## KNaRuOsO6 [P63mc]
r2SCAN+rVV10 results
bulk modulus: 106 GPa

## KGeNbO5 [Pna21]
r²SCAN results
shear modulus: 41 GPa
Young's modulus: 102 GPa

## Chevrel-phase MgMo3Se4 [P-1]
r²SCAN results
volume: 21 Å³/atom

## Nb2NiTe6 [C2/m]
r2SCAN+rVV10 results
bulk modulus: 42 GPa

## Ti2NbGaH [Cmcm]
a learned potential, on a structure that the potential relaxed and DFT didn't results
volume by a learned potential, on a structure that it relaxed and DFT didn't: 13.50 Å³ per atom
formation energy by a learned potential, on a structure that it relaxed and DFT didn't: -0.358 eV per atom
energy above rivals by a learned potential, on a structure that it relaxed and DFT didn't: 49 meV per atom

## Bi2ZrTiO7 [P41]
r2SCAN, on the structure from r2SCANh results
electronic permittivity in r2SCAN: 5.47

## LiHf2Co2CuSn2 [R3m], temperature: 300, bands: hse06, carriers: holes, doping: 19
AMSET without the carriers' screening of phonons (r2SCAN's bands fitted to HSE06's, with spin-orbit coupling) results
mobility of holes at 300 K by AMSET: 100 cm²/(V s)
mobility of holes at 300 K by AMSET along the second-best axis: 104 cm²/(V s)
share of polar phonons in the pure crystal's scattering of holes at 300 K: 94 %
rate at which polar phonons scatter holes in the pure crystal at 300 K: 25.0 per ps
mobility with 10¹⁹ holes per cm³ at 300 K by AMSET: 81 cm²/(V s)
conductivity with 10¹⁹ holes per cm³ at 300 K by AMSET: 129 S/cm

## ordered Ga2Te1.75Se1.25 [P1], wavelength: 2090
crystal optics for second-harmonic generation (r2SCAN+rVV10's bands, shifted to HSE06's gap) results
walk-off of the best phase-matched direction at 2090 nm: 1.0 degrees
birefringence at 2090 nm: 0.110
shortest phase-matched harmonic: 842 nm

## TiRu4BeSi2 [I41/amd]
r²SCAN results
net magnetic moment: 0.0 μB/atom

## ReSeS [C2/c]
vdW-DF-cx results
net magnetic moment: 0.0 μB/atom

## antimony telluroiodide (SbTeI) [R-3]
HSE06+D3 results
formation energy: -0.2 eV/atom
expt.: SbTeI (C2/m): formation enthalpy = -55.9 kJ/mol (at 298 K, by electromotive force measurements)

## KCo2S2 [I4/mmm]
r²SCAN results
bulk modulus: 53 GPa

## WSiO4 [I41/amd]
r2SCAN+U results
volume: 11 Å³/atom

## CuAu-ordered GaSb0.5As0.5, (100) surface
r2SCAN+rVV10 results
surface energy: 0.7 J/m2

## columbite-type zinc metavanadate
Meep, on r2SCAN with the gap of HSE06 results
wire-grid extinction ratio at 193 nm: 29.1 dB
wire-grid transmittance at 193 nm: 28 %

## NiGeO3 [P21/c]
r2SCAN+U results
largest atomic moment: 1.71 μB
magnetisation: 0.00 T
lead of parallel spins over the best other order: -3 meV per magnetic atom